Simulation summary

Compound	Symmetry	System	Method	Remark	Result	lab value
kamiokite (Fe2Mo3O8)	-	-	r2SCAN+rVV10	-	calculated minimum vertical gap between the valence and conduction bands 0.12 eV	band gap = 1.08 eV (300 K, ellipsometry)
zinc-blende GaN	F-43m	-	vdW-DF3-opt2	-	calculated band gap 1.63 eV	band gap = 3.27 eV (sphalerite)
Ba3GeS5	Pnma	-	HSEsol	-	E_form -1.81 eV per atom	-
rock-salt ClNa	Fm-3m	-	HSEsol	-	static dielectric constant 5.8	static permittivity = 5.9 (halite, at 1 MHz)
AlBr3	P2_1/c	-	MS2	it relaxed far from the starting structure	unit-cell edge length a 7.468 angstrom; b 10.219 angstrom; lattice parameter c 8.735 angstrom; crystallographic angle β 94.51 deg	-
alpha-O5V2	Pmmn	-	RPBE	it relaxed far from the starting structure	E_form -2.20 eV per atom	formation enthalpy = -373 kcal/mol (298 K)
CaWO4	I41/a	on the r2SCAN structure	evGW0	-	calculated band gap 6.89 eV	-
orthorhombic FeGdO3	-	-	PBEsol+U	of the electrons alone, at long wavelengths, on the crystal relaxed again in that, with a U of 3.5 eV on Fe	RI 2.60; birefringence 0.0681	-